DFT (PBEsol) gives Sr2SiO4 (space group I4/mmm) a bulk modulus of 140 GPa.

DFT (PBEsol) predicts that PdCoPt2 (space group P4/mmm) has an orbital moment of the most magnetic element of 0.114 μB.

MACE-MPA-0 (machine-learned potential) gives Nb4B2GeSe (space group P-6m2) a lowest optical phonon at the zone centre (negative if imaginary) of 76.95 cm⁻¹.

DFT (PBEsol) predicts that Cu2NiSn (space group R3m) (at 2.5 GPa) has a volume of 13 Å³ per atom. As measured, Cu2NiSn (Fm-3m) at ambient pressure has a volume of 13.26 Å³/atom (diffraction).